Formula, Symmetry, Case, Theory, Remark, Result, expt.
alpha-OsP₄, -, "(010) surface plane, thickness t = 9.3 Å", HISS, -, theoretical smallest direct gap 1.231 eV, "bulk OsP4 (h, triclinic, P-1): band gap 0.6 eV (powder, 450 to 500 K, thermal gap, twice the resistivity activation energy, resistivity vs temperature)"
beta-CuI, P-3m1, "two-dimensional (2D) nanosheet, 1-layer", HISS+SOC, -, theoretical smallest direct gap 3.548 eV; hole conductivity effective mass (directional harmonic mean) 0.394 mₑ, "bulk CuI (γ, zincblende, F-43m): band gap 3.12 eV (0 K, direct)"
BeTlBr₃, C2/m, "(001) surface plane, thickness t = 21.7 Å", HISS+SOC, -, theoretical smallest direct gap 4.771 eV, -
KPb2C2O6F, P63/mmc, "sheet, 2 layers", HSE06+D3, -, theoretical smallest direct gap 4.532 eV; hole conductivity effective mass (directional harmonic mean) 1.145 mₑ, bulk KPb2C2O6F (P63/mmc): band gap 3.9 eV (UV-vis absorption edge)
BaSnS3, Pnma, "(001) surface, 7.3 Å film", HSE, -, theoretical smallest direct gap 2.087 eV, -
Ge₂Si₅C, Cm, "(010) surface plane, thickness t = 5.5 Å", r²SCAN, "doubtful: the cells may differ in a second way, such as a distortion that only some of them made, so their differences needn't come from the stated change", theoretical smallest direct gap 0.336 eV, -
ZnO, I4/m, "(100) surface plane, thickness t = 8.2 Å", HSE, -, theoretical smallest direct gap 3.132 eV, "bulk ZnO (wurtzite, P63mc): band gap 3.4 eV (300 K)"
CsCaBr₃, Cmcm, "(100) surface plane, thickness t = 8.6 Å", GGA-PBEsol, -, theoretical smallest direct gap 3.554 eV, -
In₂Al₃Sb₅, I-4m2, "(100) surface plane, thickness t = 4.5 Å", AM05, -, theoretical smallest direct gap 1.337 eV, -
KNaZnO₂, C2/c, "(001) surface plane, thickness t = 6.7 Å", HSE, -, theoretical smallest direct gap 2.950 eV, -
Al₅P₄Sb, Cm, "(010) surface plane, thickness t = 4.0 Å", HSE, -, theoretical smallest direct gap 2.857 eV, -
CdHgTe₂, -, "slab cut parallel to the (001) plane, ~12 Å thick, indexed on the ordered crystal's axes, outermost Te replaced by S", r²SCAN, -, theoretical smallest direct gap 0.721 eV, -
SnGe₄S₂Se₃, R3m, "(11-20) surface plane, thickness t = 7.8 Å", DFT-LDA, "doubtful: the cells may differ in a second way, such as a distortion that only some of them made, so their differences needn't come from the stated change", theoretical smallest direct gap 0.852 eV, -
ilmenite-type ZnTiO₃, -, "(10-11) surface plane, thickness t = 4.2 Å", HSE, -, theoretical smallest direct gap 4.886 eV, bulk ZnTiO3 (R-3): band gap 3.06 eV
SrSbAsO₆, P312, "(11-20) surface plane, thickness t = 7.7 Å", HSE, -, theoretical smallest direct gap 4.122 eV, -
HgGeSe, P21/m, "(010) surface, 4.0 Å film", HSE, -, theoretical smallest direct gap 1.728 eV, -